Task: estimate the MS2 result for Ti5Ge3 (P63/mcm).
Answer: unit-cell parameter a 7.513 Å and unit cell dimension c 5.167 Å
As measured, it has a = 7.537, c = 5.223 Å (diffraction).

Q: What does optB88-vdW give for Ti₂Na₂Sb₂O (I4/mmm)?
A: The unit-cell parameter a is 4.140 Å and the unit cell dimension c is 16.599 Å.
When Ti2Na2Sb2O (I4/mmm) is measured, a = 4.144, c = 16.561 Å.

Task: estimate the r2SCAN+D4 result for B33 NiZr (Cmcm).
Answer: unit-cell parameter a 3.258 Å, b 10.002 Å and unit cell dimension c 4.039 Å
Measurements on it find a = 3.268, c = 4.101 Å (on the paper's own axes).

Q: What does PBEsol give for spinel Cr₂CoO₄?
A: The unit-cell parameter a is 8.216 Å.
When it is measured, a = 8.332 Å (spinel, X-ray diffraction).

Q: What does LDA give for rock-salt LaSe?
A: The unit-cell parameter a is 5.976 Å.
Experimentally, it has a = 6.06 Å (diffraction).

Q: What does vdW-DF-cx give for Pb2NbO2(SeO3)2Cl (P21)?
A: The unit-cell parameter a is 8.454 Å, the b is 5.419 Å, the unit cell dimension c is 10.700 Å and the ∠(a, c) is 111.33 °.

Task: estimate the HSE06 result for CuFeS2 (I-42d).
Answer: unit-cell parameter a 5.328 Å and unit cell dimension c 10.511 Å
In experiments on it, a = 5.299, c = 10.434 Å (chalcopyrite).

Q: What does PBEsol give for bismuthinite (Bi₂S₃) (Pnma)?
A: The unit-cell parameter a is 11.189 Å, the b is 3.968 Å and the unit cell dimension c is 10.947 Å.
As measured, it has a = 11.322 Å (powder X-ray diffraction, on the paper's own axes).

Q: What does HSE06+D3 give for orthorhombic PbSrO₃?
A: The unit-cell parameter a is 5.928 Å, the b is 8.245 Å and the unit cell dimension c is 5.796 Å.
Experiment gives it a = 5.951 Å (powder X-ray diffraction, on the paper's own axes).

Q: What does revPBE+D3 give for K2Ca(CO3)2 (R-3m)?
A: The unit-cell parameter a is 5.439 Å and the unit cell dimension c is 18.141 Å.
Experiment gives it a = 5.387, c = 18.16 Å (diffraction).

Q: What does BLYP give for spinel CdYb₂S₄?
A: The unit-cell parameter a is 11.403 Å.
In experiments on it, a = 11.068 Å (spinel).

Task: estimate the HSE06 result for In4Te3 (Pnnm).
Answer: unit-cell parameter a 12.942 Å, b 16.166 Å and unit cell dimension c 4.447 Å
Experimentally, it has a = 12.749 Å (single crystal, single-crystal X-ray diffraction, on the paper's own axes).